Computed values

formula & symmetry & case & functional & volume [Å³ per atom] & experiment \\
\hline
rock-salt VC & Fm-3m & +1% biaxial strain in the (001) plane & PBEsol & 8.9 & unstrained VC (Fm-3m): volume = 9.14 Å³/atom (diffraction) \\
MnFeNaO4 & Imma & +0.75% axial strain in the [001] direction & PBE & 11.4 & - \\
aluminum antimonide (AlSb) & Cmcm & - & PBEsol & 23.0 & AlSb (F-43m): volume = 28.86 Å³/atom (diffraction) \\
rhombohedral potassium niobate & R3m & +2% axial strain in the [11-20] direction & CHGNet 0.3.0 (machine-learned potential) & 13.8 & unstrained KNbO3 (P4mm): volume = 12.98 Å³/atom (diffraction) \\
Al8AsP3Sb4 & R3m & +2% axial strain in the [11-20] direction & SevenNet-0 (machine-learned potential) & 25.4 & - \\
calcite-type GaBO3 & R-3c & +2.4% biaxial strain in the (0001) plane & PBEsol & 8.9 & unstrained GaBO3 (R-3c): volume = 8.53 Å³/atom (100 K, diffraction) \\
body-centered cubic ruthenium & - & - & PET-OMAD-S (machine-learned potential) & 13.7 & Ru (P63/mmc): volume = 13.57 Å³/atom (diffraction) \\
AgNa5F6 & P2/m & +2.4% axial strain in the [100] direction & PET-MAD-S 1.6 (machine-learned potential) & 12.8 & - \\
MnCd3S4 & Pmm2 & - & MACE-MPA-0 (machine-learned potential) & 25.2 & - \\
NiPtCoAl & Pmm2 & - & PET-OMat-S (machine-learned potential) & 12.7 & - \\
B20 PtAl & P213 & - & PBE & 14.9 & - \\
CuPt-ordered Ga2PAs & R3m & - & PBE & 22.3 & - \\
fluorite-type nickel disilicide & - & P = 16 GPa & PET-MAD-S 1.6 (machine-learned potential) & 11.9 & NiSi2 (Fm-3m) at ambient pressure: volume = 13.17 Å³/atom (diffraction) \\
rock-salt titanium nitride & Fm-3m & biaxially strained by +3% in the (110) plane & MACE-MPA-0 (machine-learned potential) & 9.9 & unstrained TiN (Fm-3m): volume = 9.51 Å³/atom (diffraction) \\
GaIn2As3 & Imm2 & - & PET-OMAD-S (machine-learned potential) & 26.3 & - \\
perovskite-type Sc3BIn & - & - & PBE & 20.6 & volume = 18.96 Å³/atom (diffraction) \\
ordered Ti0.75Zr0.25Si & Pmmm & biaxially strained by +1.6% in the (010) plane & PET-OMat-S (machine-learned potential) & 15.6 & - \\
B2NP & P3m1 & - & PBE+D3(BJ) & 9.8 & - \\
HgZnSTe & R3m & - & Stillinger-Weber (force field) & 26.0 & - \\
Ru3Ta & Pm-3m & - & PET-OMat-S (machine-learned potential) & 14.8 & - \\
frankdicksonite (barium fluoride) & - & - & WC & 19.4 & volume = 19.86 Å³/atom (diffraction) \\
zinc-blende Sn0.5Ge0.5 & - & P = 1 GPa & r2SCAN+rVV10 & 28.0 & - \\
Pb2Si3Ge5 & I-4m2 & - & PET-MAD-S 1.6 (machine-learned potential) & 25.2 & - \\
monoclinic KO3Cl & P21/m & - & rSCAN & 16.7 & volume = 17.05 Å³/atom (diffraction) \\